Computed values

Q: What does PBEsol+D3(BJ) give for Li2TeIBr5 in Cm?
A: The calculated E<sub>g</sub>^dir is 1.755 eV.

Q: What does HSE06 hybrid DFT give for PbSeSnTe in No. 26?
A: The calculated E<sub>g</sub>^dir is 0.826 eV.

Task: estimate the DFT (PBEsol) result for Mg<sub>2</sub>SSe in No. 166 ((0001) in-plane biaxial strain of -1%).
Answer: calculated E<sub>g</sub>^dir 2.716 eV

Q: What does BEEF-vdW give for PtSSe<sub>3</sub>Ti in No. 6?
A: The calculated E<sub>g</sub>^dir is 0.551 eV.

Q: What does TPSSh give for Ga2SiTe in I-42d (-2% uniaxial strain along [001])?
A: The calculated E<sub>g</sub>^dir is 1.422 eV.

Q: What does HISS give for Br<sub>2</sub>CdI<sub>2</sub>Pb in No. 12 (under +1.12% shear between [010] and [001])?
A: The calculated E<sub>g</sub>^dir is 4.011 eV.

Q: What does GLLB-SC give for F<sub>6</sub>ScTl in No. 148 (+1.2% strain applied along the [0001] axis)?
A: The calculated E<sub>g</sub>^dir is 7.263 eV.

Q: What does HSE06 hybrid DFT give for CdHgSSe in P3m1?
A: The calculated E<sub>g</sub>^dir is 0.502 eV and the harmonic average of the effective mass of holes over crystal directions is 0.191 m_e.

Task: estimate the DSH result for BaMgO<sub>2</sub> in No. 152.
Answer: calculated E<sub>g</sub>^dir 6.407 eV

Task: estimate the HSE06+D3(BJ) result for Hf<sub>2</sub>S<sub>4</sub>Se<sub>2</sub>Sn in No. 156.
Answer: calculated E<sub>g</sub>^dir 2.003 eV

Q: What does RS-DDH give for InKO<sub>2</sub> in No. 160?
A: The calculated E<sub>g</sub>^dir is 4.550 eV.

Task: estimate the r2SCAN+D4 result for BaO<sub>3</sub>Sb in No. 146.
Answer: calculated E<sub>g</sub>^dir 2.990 eV
Experiment gives BaO3Sb (breathing-distorted cubic perovskite, Fm-3m) a smallest direct gap of 2.54 eV (powder, 300 K, diffuse reflectance spectroscopy).

Task: estimate the MS1 result for ClCs<sub>3</sub>F<sub>2</sub> in No. 164.
Answer: calculated E<sub>g</sub>^dir 5.661 eV

Task: estimate the r2SCAN meta-GGA result for monoclinic O<sub>4</sub>WZn.
Answer: calculated E<sub>g</sub>^dir 3.342 eV

Q: What does HSE06 hybrid DFT give for Ga<sub>3</sub>P<sub>2</sub>Sb in No. 119 ((001) in-plane biaxial strain of +1.6%)?
A: The calculated E<sub>g</sub>^dir is 1.175 eV.
When Ga3P2Sb (alloy, F-43m) is measured, the band gap is 1.7 eV (film, spectroscopic ellipsometry).

Q: What does r2SCAN meta-GGA give for As<sub>4</sub>BeHgSn<sub>2</sub> in No. 121 (remark: doubtful: the gap is so narrow that the bands may be crossed or inverted)?
A: The calculated E<sub>g</sub>^dir is 0.108 eV.

Q: What does HSE06 hybrid DFT give for Li<sub>2</sub>STe<sub>3</sub>Tl<sub>2</sub> in No. 5 ((001) in-plane biaxial strain of -1%)?
A: The calculated E<sub>g</sub>^dir is 1.352 eV, the energy difference ΔE with respect to the unstrained lattice is 0.875 meV/atom and the ⟨σ<sub>∥</sub>⟩ (tension positive) is -0.447 GPa.

Task: estimate the HSE06 hybrid DFT result for AlAsGa<sub>2</sub>Sb<sub>2</sub> in No. 44 (fixed Ga<sub>2</sub>AlPSb<sub>2</sub> cell).
Answer: calculated E<sub>g</sub>^dir 1.577 eV

Task: estimate the DD-RSH-CAM result for AgCdLaSb<sub>2</sub> in No. 156 (at p = 2 GPa).
Answer: calculated E<sub>g</sub>^dir 0.900 eV

Q: What does DD-r2SCANH give for CdCu<sub>2</sub>SSeSiTe<sub>2</sub> in No. 8 (under +2.4% shear between [100] and [010])?
A: The calculated E<sub>g</sub>^dir is 1.304 eV.

Q: What does HSE06 hybrid DFT give for Au<sub>3</sub>F<sub>7</sub>Si in No. 8?
A: The calculated E<sub>g</sub>^dir is 1.874 eV.

Task: estimate the r2SCAN50 result for Sn2PtS4Se2 in C2/m (-0.5% biaxial strain in the (100) plane).
Answer: calculated E<sub>g</sub>^dir 4.127 eV

Task: estimate the DFT-LDA result for CN<sub>2</sub>O<sub>2</sub>Y<sub>2</sub> in No. 164 (under +6.75% shear between [11-20] and [1-100]).
Answer: calculated E<sub>g</sub>^dir 3.730 eV

Q: What does DD-RSH-CAM give for γ-InSe in R3m (+2.25% shear strain between [1-100] and [11-20])?
A: The calculated E<sub>g</sub>^dir is 1.491 eV.
As measured, unstrained InSe (rhombohedral, R3m) has a smallest direct gap of 1.35 eV.

Task: estimate the HSE06 hybrid DFT result for CaO<sub>4</sub>Sc<sub>2</sub> in No. 227.
Answer: calculated E<sub>g</sub>^dir 5.801 eV and harmonic average of the effective mass of holes over crystal directions 1.520 m_e

Q: What does DD-RSH-CAM give for MgSnF6 in P312?
A: The calculated E<sub>g</sub>^dir is 12.32 eV.

Q: What does HSE06 hybrid DFT give for CdPb<sub>4</sub>Se<sub>5</sub> in No. 87?
A: The calculated E<sub>g</sub>^dir is 1.348 eV.

Task: estimate the HSE06 hybrid DFT result for AgPS in Pnma.
Answer: calculated E<sub>g</sub>^dir 0.998 eV

Q: What does HISS give for Cs<sub>3</sub>CuRb<sub>2</sub>Sb<sub>2</sub> in No. 166?
A: The calculated E<sub>g</sub>^dir is 2.102 eV.

Task: estimate the SCAN+rVV10 result for In<sub>2</sub>O<sub>8</sub>SnTe in No. 65 (at p = 6 GPa).
Answer: calculated E<sub>g</sub>^dir 1.514 eV

Task: estimate the HSE06 hybrid DFT result for MgS<sub>4</sub>Zn<sub>3</sub> in No. 160.
Answer: calculated E<sub>g</sub>^dir 3.417 eV
When Zn0.75Mg0.25S (alloy, P63mc) is measured, the band gap is 3.95 eV (film, 300 K, optical transmission).

Task: estimate the GLLB-SC result for GaAl3N4 in P-43m (at 20 GPa).
Answer: calculated E<sub>g</sub>^dir 6.061 eV
Experiment gives Al0.75Ga0.25N (alloy, wurtzite, P63mc) a band gap of 5.25 eV (film, 300 K, deep-UV photoluminescence).